DFT results

Mn3N2 in No. 139 (uniaxial strain ε = +1.5% along [001]) was studied in GGA-PBEsol (remark: not the ground state), where its volume equals 9 Å³/atom. In the lab, unstrained Mg4O9Ta2 (P-3c1) shows a volume of 10.82 Å³/atom (diffraction). Within SevenNet-0 (machine-learned potential), corundum-type Mg4O9Ta2 (+3% isotropic strain within the (11-20) plane) is found to have a volume of 12 Å³/atom. Within GGA-PBEsol, Al5AsGa3N7 in No. 160 is found to have a volume of 12 Å³/atom. Within PET-MAD-S 1.6 (machine-learned potential), CuInSn in F-43m (-1% uniaxial strain along [100]) is found to have a volume of 21 Å³/atom. C4H9As7 in No. 11 was studied in r2SCAN+D3(BJ), where its volume equals 15 Å³/atom. Within GGA-PBEsol, MgNa2S4Sn in No. 121 is found to have a volume of 21 Å³/atom. Au6In5 in No. 12 was studied in r²SCAN, where its volume equals 21 Å³/atom. Within PET-OMat-S (machine-learned potential), Ru8Sn in I4/mmm is found to have a volume of 15 Å³/atom. Within optB88-vdW, TiPtS2Se2 in P-3m1 is found to have a volume of 21 Å³/atom. Within r2SCAN+D3(BJ), C3H3BrN2O3 in No. 11 is found to have a volume of 12 Å³/atom. Pd3Si4 in No. 12 (+2% isotropic strain within the (100) plane) was studied in SevenNet-0 (machine-learned potential), where its volume equals 16 Å³/atom. BGa3P4 in No. 115 (P-4m2 ordering) was studied in GFN1-xTB (tight binding), where its volume equals 20 Å³/atom. Within HSE, Ag10HfTi in No. 139 (uniaxial strain ε = -0.5% along [001]) is found to have a volume of 18 Å³/atom. Within r²SCAN, AgAsLi2Te4 in No. 121 is found to have a volume of 30 Å³/atom. PtY2 in No. 62 was studied in GGA-PBEsol, where its volume equals 24 Å³/atom. As measured, C14H8ClNO2 (P212121) at ambient pressure has a volume of 10.99 Å³/atom (294 K, diffraction). C14H8ClNO2 in No. 19 (at 4.5 gigapascals) was studied in MACE-MPA-0+D3(BJ) (machine-learned potential) (remark: doubtful: it relaxed to a cell whose proportions differ from the given one's by over 8%), where its volume equals 9 Å³/atom. Within HSE, Cs3FH2 in No. 63 is found to have a volume of 31 Å³/atom. Mo2Co3Al in Cmmm was studied in GGA-PBEsol, where its volume equals 12 Å³/atom. Within GGA-PBEsol, Al3As3InP in No. 156 is found to have a volume of 23 Å³/atom. CoN2Ti2 in No. 139 was studied in GGA-PBEsol, where its volume equals 10 Å³/atom. Within EAM (force field), Co2Fe7 in No. 164 is found to have a volume of 12 Å³/atom. Within GGA-PBEsol, AsK2Tl in No. 38 is found to have a volume of 35 Å³/atom. GaSbSe2Te in P3m1 was studied in vdW-DF3-opt2, where its volume equals 26 Å³/atom. Within BEEF-vdW, CPbYb3 in No. 221 is found to have a volume of 25 Å³/atom.